orthorhombic NiTeO₃·H₂O in Ama2
functional: r²SCAN+U
V/N: 12 Å³/atom

hexagonal FeHf₂W₃ in P6₃/mmc
functional: r²SCAN
formation energy per atom: -0.1 eV atom⁻¹

tetragonal AgCsF₆Fe in P4/nmm
functional: r²SCAN+U
ρ: 4.35 g/cc
signed distance to the hull of all other phases (positive above): 59 meV per atom

orthorhombic LaS₃U in Pnma
functional: r²SCAN
remark: the magnetic order is undecided
net magnetization: 0.0 μB per atom

triclinic Cr₃Li₅O₈ in P1, transition: Curie
functional: r²SCAN+U fit to orders, mean field
mean-field Curie temperature from energy mapping: 193 K

trigonal lithium hexafluorophosphate (LiPF₆) in P312
functional: r²SCAN0
V/N: 10 Å³/atom

orthorhombic Mn₄O₁₁Sr₄ in Cmmm
functional: r²SCAN+U
largest local moment: 3.06 μB
μ_0M: 0.72 T
magnitude of the spin polarization at the Fermi level: 100 %
energy advantage of parallel spin alignment over the best alternative arrangement: 27 meV per magnetic atom

Nb3Co3Be2P in P-6
functional: r²SCAN
bulk elastic modulus: 200 GPa

tetragonal GeInRbTe₄ in I4̄
functional: r²SCAN
calculated bandgap energy: 1.4 eV

cubic BeCr₂S₄ in Fd3̄m
functional: r²SCAN
largest local moment: 2.66 μB
μ_0M: 0.00 T
energy advantage of parallel spin alignment over the best alternative arrangement: -27 meV per magnetic atom

orthorhombic As₂Fe₃P₄ in Pnnm, compare: mixture
functional: RPBE
V_0 (RPBE): 13.81 Å³/atom
energy of formation E_f at the RPBE level: -0.341 eV atom⁻¹

Sm2RuAl3 in R-3m
functional: GGA-PBE
V/N: 20 Å³/atom

NaRh2O3(OH) in P21/m
functional: r²SCAN
frequency of the highest optical mode at q = 0 neglecting LO–TO splitting: 2019 cm⁻¹

cubic Cs₂F₆HgMn in Fm3̄m
functional: r²SCAN+U
largest local moment: 4.22 μB
μ_0M: 0.00 T
energy advantage of parallel spin alignment over the best alternative arrangement: -16 meV per magnetic atom

HgIn2Se4 in I-4
functional: r²SCAN
V/N: 29 Å³/atom
measured: volume 28.00 Å³/atom (diffraction)

Mn2SiN3 in Cc
functional: r²SCAN
largest local moment: 3.66 μB
μ_0M: 0.00 T
energy advantage of parallel spin alignment over the best alternative arrangement: -266 meV per magnetic atom

hexagonal gallium(III) phosphide
functional: r²SCANh
net magnetization: 0.0 μB per atom

tetragonal ordered Cd₀.₅Zn₀.₅Te in P4̄m2
functional: r²SCAN
ρ: 5.66 g/cc
signed distance to the hull of all other phases (positive above): 13 meV per atom
cohesive energy: 2.33 eV atom⁻¹

NaFeWO5 in P212121
functional: r²SCAN+rVV10
calculated smallest valence-to-conduction band separation at the same k-point: 2.11 eV

tetragonal Br₄Cs₂Ge in I4/mmm
functional: r²SCAN
ρ: 3.98 g/cc
signed distance to the hull of all other phases (positive above): 8 meV per atom
cohesive energy: 2.97 eV atom⁻¹

hexagonal PdSbU in P6₃mc
functional: r²SCAN
exothermicity of the reaction with ice: 2.01 eV per molecule

YCo2C2 in P63/mmc
functional: r²SCAN
V/N: 11 Å³/atom

orthorhombic La₂SSe₂ in Pnma
functional: HSE
calculated smallest valence-to-conduction band separation at the same k-point: 1.29 eV
ρ: 5.75 g/cc

rhombohedral AgI₃Tl₂ in R3̄
functional: GGA-PBE
net magnetization: 0.0 μB per atom